DFT results

PET-OMat-S (machine-learned potential) run on As2 In3 Sb1 in Imm2, no. 44 finished: E_form = -0.19 eV atom⁻¹
PET-OMAD-S (machine-learned potential) run on Au2 Na2 Se1 Te1 in Amm2, no. 38 (remark: doubtful; without LO-TO splitting) finished: highest-frequency Γ mode without LO–TO splitting = 172 1/cm
DFT-PBE run on As1 In5 P4 in Imm2, no. 44 finished: unit-cell edge length a = 4.248 Å, unit cell dimension b = 21.23 Å, lattice constant c = 5.999 Å, theoretical density = 4.745 g/cm3, average distance from each atom to its closest neighbor = 2.588 Å, shortest P–X distance (X in the first shell) = 2.579 Å
DFT-PBEsol run on O3-type sodium chromium disulfide in R-3m, no. 166, -3% (0001) biaxial strain, out-of-plane dimension fixed finished: average distance from each atom to its closest neighbor = 2.462 Å, shortest Cr–X distance (X in the first shell) = 2.364 Å, longest Cr–neighbour distance in the first coordination sphere = 2.364 Å
DFT-PBE run on O4 Si1 Sn1 in F-43m, no. 216 finished: Poisson's ratio (Voigt–Reuss–Hill average) = 0.386, longitudinal sound velocity v_l (polycrystalline) = 7.111 km s⁻¹, aggregate shear-wave velocity V_S = 3.062 km s⁻¹, Debye temperature derived from elastic moduli = 363.9 K
PBE+D3(BJ) run on S4 Se4 Sn3 Zr1 in P3m1, no. 156, biaxially strained by +1.2% in the (0001) plane finished: average volume per atom = 24.1 Å^3/atom
DFT-PBE run on silicon dioxide (SiO2) in C2/c, no. 15, +3% [001] uniaxial strain (remark: doubtful) finished: harmonic mean of the directional hole effective masses = 1.832 m_0
PW91 run on ZB gallium(III) arsenide finished: average volume per atom = 23.9 Å^3/atom [experiment: volume = 22.59 Å³/atom (diffraction)]
DFT-r2SCAN run on rhombohedral germanium monotelluride finished: average volume per atom = 28.0 Å^3/atom [experiment: GeTe (Fm-3m): volume = 27.27 Å³/atom (diffraction)]
DFT (LDA) run on CaMg2Sb2 in P-3m1, +1.2% biaxial strain in the (10-10) plane finished: average volume per atom = 27.4 Å^3/atom [experiment: unstrained CaMg2Sb2 (P-3m1): volume = 28.51 Å³/atom (diffraction)]
DFT-PBE run on Mn1 Ni2 Pt1 in Pmmm, no. 47, -0.5% [001] uniaxial strain finished: longest Mn–neighbour distance in the first coordination sphere = 2.697 Å, avg. transverse strain ε_T = 0.160 %
DFT-PBE run on Hf1 O8 Ti2 Zr1 in C2/m, no. 12, biaxially strained by -1% in the (100) plane finished: theoretical E_g = 2.10 eV